formula, symmetry, system, functional, remark, result, lab value
TiSnTaSe6, P3m1, -2% biaxial strain in the (10-10) plane, r2SCAN+D3(BJ), -, "density of states within about 0.2 eV of the Fermi level 0.317 states/eV per atom; energy relative to the unstrained cell 5.316 meV/atom; mean in-plane stress, positive in tension -1.917 GPa", -
V, Pm-3n, -, hybrid DFT (HSE06), -, density of states within about 0.2 eV of the Fermi level 0.375 states/eV per atom, -
rhombohedral BaPt2Ni, R-3m, on the lattice of BaIr2Ni, r2SCAN+rVV10+SOC, -, density of states within about 0.2 eV of the Fermi level 0.728 states/eV per atom; mean Fermi velocity 4.278 10⁵ m/s, -
PtAu5, Cmmm, -, AM05, -, density of states within about 0.2 eV of the Fermi level 0.331 states/eV per atom, -
tetragonal Nb3B2, P4/mbm, -, SOGGA, -, density of states within about 0.2 eV of the Fermi level 0.286 states/eV per atom, -
cubic Ca2PdAu, Fm-3m, -, hybrid DFT (HSE06), -, density of states within about 0.2 eV of the Fermi level 0.305 states/eV per atom; mean Fermi velocity 9.599 10⁵ m/s, -
orthorhombic Zn3Si, Pmmm, -, r2SCAN-L, -, density of states within about 0.2 eV of the Fermi level 0.296 states/eV per atom; mean Fermi velocity 12.77 10⁵ m/s, -
orthorhombic Ta2Mo, Fmmm, -, SOGGA, -, density of states within about 0.2 eV of the Fermi level 0.889 states/eV per atom; mean Fermi velocity 5.917 10⁵ m/s, -
rhombohedral AgInSeTe, R3m, -, SG4, -, density of states within about 0.2 eV of the Fermi level 0.055 states/eV per atom, -
TiC, P-6m2, -, SCAN, -, density of states within about 0.2 eV of the Fermi level 0.181 states/eV per atom, -
MAX-phase Zr2InN, -, +1.5% uniaxial strain along [0001], WC, -, density of states within about 0.2 eV of the Fermi level 0.402 states/eV per atom, -
trigonal Hf3VP4, P3m1, -, DFT (r2SCAN), -, density of states within about 0.2 eV of the Fermi level 0.450 states/eV per atom; spin polarisation near the Fermi level 37.21 %; largest spin moment on one atom 1.744 μB, -
Sr2CuIrIn4, Amm2, -, vdW-DF2, -, density of states within about 0.2 eV of the Fermi level 0.621 states/eV per atom, -
orthorhombic TiHfNbC3, Imm2, -, DFT-PBEsol, -, "density of states within about 0.2 eV of the Fermi level 0.278 states/eV per atom; shear modulus (Hill average) 202.4 GPa; Young's modulus (Hill average) 488.4 GPa; Drude plasma energy (mean over directions) 5.192 eV; resistivity times mean free path, ρλ (mean over directions) 11.71 10⁻¹⁶ Ω m²; Poisson's ratio (Hill average) 0.207", -
TaGeSi, Cmmm, -, DFT-PBEsol, -, "density of states within about 0.2 eV of the Fermi level 0.281 states/eV per atom; Drude plasma energy (mean over directions) 5.572 eV; resistivity times mean free path, ρλ (mean over directions) 13.37 10⁻¹⁶ Ω m²", -
cubic Nb3W, Fm-3m, -, DFT-PBEsol, -, density of states within about 0.2 eV of the Fermi level 1.061 states/eV per atom; mean Fermi velocity 6.028 10⁵ m/s; shear modulus (Hill average) 46.04 GPa; Young's modulus (Hill average) 128.9 GPa; elastic constant C11 316.9 GPa; elastic constant C12 162.8 GPa, -
Cu2CdPbS4, I-42m, -, DFT (LDA), -, density of states within about 0.2 eV of the Fermi level 0.243 states/eV per atom, -
orthorhombic Sc2C, Pnnm, -, optB86b-vdW, -, density of states within about 0.2 eV of the Fermi level 1.026 states/eV per atom, -
orthorhombic BaPtAu4, Cmmm, at 4 GPa, DFT (r2SCAN), -, density of states within about 0.2 eV of the Fermi level 0.273 states/eV per atom, -
cubic CdAl3N, Pm-3m, -, PBEsol+SOC, doubtful, density of states within about 0.2 eV of the Fermi level 0.590 states/eV per atom, -
tetragonal MgLa2GaN, P4/mmm, -, hybrid DFT (HSE06), -, density of states within about 0.2 eV of the Fermi level 0.202 states/eV per atom; shear modulus (Hill average) 50.69 GPa; Young's modulus (Hill average) 124.2 GPa; elastic constant C11 155.0 GPa; elastic constant C12 28.15 GPa; elastic constant C13 51.14 GPa, -
cubic Au2TiAl, Fm-3m, -, DFT (r2SCAN), -, density of states within about 0.2 eV of the Fermi level 0.484 states/eV per atom; mean Fermi velocity 4.574 10⁵ m/s, -
tetragonal Y2HfIn3, P4/mmm, -, hybrid DFT (HSE06), -, density of states within about 0.2 eV of the Fermi level 0.678 states/eV per atom, -
La4CuZn, P4/mmm, -, DFT-PBEsol, doubtful, density of states within about 0.2 eV of the Fermi level 0.991 states/eV per atom, -
monoclinic BaBiO3, C2/m, +1% biaxial strain in the (001) plane, DFT-PBEsol, -, "density of states within about 0.2 eV of the Fermi level 0.057 states/eV per atom; energy relative to the unstrained cell 1.714 meV/atom; mean in-plane stress, positive in tension 1.665 GPa", -
tetragonal TaRuN, P4/nmm, -, optPBE-vdW, -, density of states within about 0.2 eV of the Fermi level 0.733 states/eV per atom, -
tetragonal Pt5Au, P4/mmm, +2.4% biaxial strain in the (001) plane, HSE12, -, "density of states within about 0.2 eV of the Fermi level 0.680 states/eV per atom; mean in-plane stress, positive in tension -2.309 GPa", -
rhombohedral Ti3Mg2, R-3m, -2.4% biaxial strain in the (0001) plane, DFT-PBEsol, -, "density of states within about 0.2 eV of the Fermi level 1.257 states/eV per atom; spin polarisation near the Fermi level 1.71 %; largest spin moment on one atom 0.751 μB; energy relative to the unstrained cell 10.32 meV/atom; mean in-plane stress, positive in tension -3.945 GPa", -
tetragonal HfRh4Zn2Si, P4/mmm, -, DFT (r2SCAN), -, density of states within about 0.2 eV of the Fermi level 0.203 states/eV per atom, -
Pb4GeSn3, Cmm2, +3.6% uniaxial strain along [001], DFT (r2SCAN), -, "density of states within about 0.2 eV of the Fermi level 0.184 states/eV per atom; energy relative to the unstrained cell 4.407 meV/atom; uniaxial stress, positive in tension 1.036 GPa", -
tetragonal Sr2Mn3As2O2, I-4m2, -, hybrid DFT (HSE06), -, density of states within about 0.2 eV of the Fermi level 0.091 states/eV per atom; spin polarisation near the Fermi level -2.97 %; largest spin moment on one atom 4.360 μB, "Sr2Mn3As2O2 (I4/mmm): ordered moment = 3.4 μB (for Mn in the Mn₂As₂ layers, at 4 K, by neutron diffraction)"
cubic Ag3Ga, Pm-3m, -0.8% biaxial strain in the (111) plane, DFT (LDA), -, "density of states within about 0.2 eV of the Fermi level 0.298 states/eV per atom; mean Fermi velocity 11.66 10⁵ m/s; energy relative to the unstrained cell 1.327 meV/atom; mean in-plane stress, positive in tension -1.586 GPa", -